Computed values

Hf3VN4 in Imm2 / TPSS / N(E) within ~0.2 eV of EF: 0.426 states/eV per atom
cubic SrTiO3 in Pm-3m, -2% uniaxial strain along [110] / r2SCAN+rVV10 (remark: without LO-TO splitting) / highest optical phonon frequency at Γ: 572 cm⁻¹; vs experiment: unstrained SrTiO3 (cubic perovskite, Pm-3m): highest zone-centre phonon 546.1 cm⁻¹ (single crystal, 300 K, FTIR reflectivity)
tetragonal Cu2Mg3O4Cl2 in I4/mmm / DFT-LDA / N(E) within ~0.4 eV of EF: 0.141 states/eV per atom
orthorhombic Zn2Hg2CdS5 in Imm2 / revTPSS / mean atomic volume: 23.3 Å^3/atom
NaBr in Fm-3m, on the lattice of AgBr / HSE06 hybrid DFT / computed direct band gap: 5.713 eV; vs experiment: unstrained NaBr (rock-salt, Fm-3m): band gap 7.5 eV (approximate)
rhombohedral NbLi7O6 in R3 / r2SCAN+SOC / mean atomic volume: 9.1 Å^3/atom
rhombohedral Al2PCl in R-3m / PET-OMat-S (machine-learned potential) / mean atomic volume: 19.8 Å^3/atom
AgCuS in Cmcm, +1.5% biaxial strain in the (001) plane / GGA-PBEsol (remark: doubtful: it relaxed to a cell whose proportions differ from the given one's by over 8%) / lowest optical phonon frequency at Γ (imaginary shown as negative): 17.81 cm⁻¹
tetragonal Al12Nb3Sc in P4mm / r2SCAN meta-GGA / N(E) within ~0.4 eV of EF: 0.305 states/eV per atom
HgTe in F-43m, on the lattice of CdTe / AM05+SOC / computed energy band gap: 0.00 eV; vs experiment: unstrained HgTe (F-43m): band gap 0 eV (a semimetal, at an unstated temperature)
Mn5O8 in C2/m, +2% biaxial strain in the (001) plane, other dimensions held / GGA-PBEsol (remark: doubtful: this method may have relaxed the cell to another structure than the given one) / computed energy band gap: 0.00 eV
cubic SnAg2Zn in Fm-3m / GGA-PBE / mean atomic volume: 19.5 Å^3/atom
orthorhombic Ru2Y2GeSi in Pmn21, +0.5% uniaxial strain along [100] / GGA-PBE / mean atomic volume: 18.5 Å^3/atom
rhombohedral AlGa3O6 in R3, +2% biaxial strain in the (0001) plane, other dimensions held / PET-OMat-S (machine-learned potential) / strain energy Es: 12.13 meV/atom / avg. in-plane stress (+ = tension): 9.534 GPa
rhombohedral Zn2SeTe in R3m / GGA-PBEsol / mean atomic volume: 25.1 Å^3/atom
rhombohedral SnGe7 in R3, +2.4% biaxial strain in the (0001) plane / GGA-PBE / unit-cell edge length a: 10.52 angstrom / lattice parameter c: 5.961 angstrom / D_calc: 5.465 g/cm3 / mean NN distance: 2.547 angstrom / minimum first-shell distance around Ge: 2.499 angstrom / d_max from Ge to its first coordination shell: 2.784 angstrom